DFT results

DFT (PBEsol) gives TaCu<sub>3</sub>As<sub>2</sub>I<sub>2</sub> in Cmm2 (+1.5% (010) biaxial strain, out-of-plane dimension fixed) a hole effective mass m<sub>h</sub>* harmonically averaged over directions of 0.430 m0, an energy relative to the unstrained structure of 2.684 meV atom⁻¹ and an average in-plane stress (σ<sub>xx</sub> + σ<sub>yy</sub>)/2 (tensile > 0) of 1.252 GPa.

MACE-MPA-0 (machine-learned potential) gives B<sub>4</sub>P<sub>2</sub>AsSb in Pmm2 (+2% axial strain in the [001] direction) an energy relative to the unstrained structure of 2.331 meV atom⁻¹ and a uniaxial stress (tension positive) of 2.771 GPa.

SevenNet-l3i5 (machine-learned potential) gives SnSi<sub>3</sub>C<sub>2</sub>Ge<sub>2</sub> in Cm (+2% axial strain in the [001] direction) (remark: doubtful: it relaxed to a cell whose proportions differ from the given one's by over 8%) an energy relative to the unstrained structure of 2.508 meV atom⁻¹ and a uniaxial stress (tension positive) of 2.342 GPa.

HSE06@PBE gives Al4TeSe2S in P3m1 a theoretical minimum direct energy gap of 1.733 eV.

As measured, GaN (P63mc) has a volume of 11.52 Å³/atom (diffraction). PET-OMat-S (machine-learned potential) gives wurtzite gallium mononitride a cell volume per atom of 11.8 Å3/atom.

DFT (PBEsol) gives AlGa<sub>3</sub>P<sub>3</sub>As in R3m (-3% biaxial strain parallel to (11-20)) a hole effective mass m<sub>h</sub>* harmonically averaged over directions of 0.250 m0, an energy relative to the unstrained structure of 21.33 meV atom⁻¹ and an average in-plane stress (σ<sub>xx</sub> + σ<sub>yy</sub>)/2 (tensile > 0) of -5.471 GPa.

vdW-DF gives YAl3O6 in Cm (on the lattice of ScAl3O6) an average electron effective mass of 0.57 m0.

Experimentally, Ge (Fd-3m) has a Knoop hardness of 780 kgf/mm² (diamond, 300 K), a longitudinal speed of sound of 5.41 km/s, a transverse speed of sound of 3.18 km/s (298 K, quasi-isotropic) and a Debye temperature of 378 K (diamond). DFT (PBE) predicts that diamond-cubic germanium has an empirical Vickers hardness estimate of 6.675 GPa, a longitudinal sound speed in the polycrystalline material of 4.863 km s⁻¹, a polycrystalline shear wave velocity of 2.964 km s⁻¹ and a Debye temperature (elastic) of 338.0 K.

MACE-MPA-0 (machine-learned potential) gives Sb<sub>2</sub>FeGaO<sub>6</sub> in R3 a cell volume per atom of 13.5 Å3/atom.

DFT (r2SCAN) gives PdIrTi<sub>2</sub>Si<sub>4</sub> in Pm (-1.5% biaxial strain parallel to (001)) an electronic DOS in a window of about ±0.2 eV centered on the Fermi energy of 0.514 states/eV per atom, an energy relative to the unstrained structure of 2.525 meV atom⁻¹ and an average in-plane stress (σ<sub>xx</sub> + σ<sub>yy</sub>)/2 (tensile > 0) of -1.653 GPa.

CHGNet 0.3.0 (machine-learned potential) gives MoNbAl4 in P2 (at 7.5 GPa) a cell volume per atom of 15.0 Å3/atom.

DFT (LDA) gives rutile HfO2 in P42/mnm an average electron effective mass of 0.72 m0.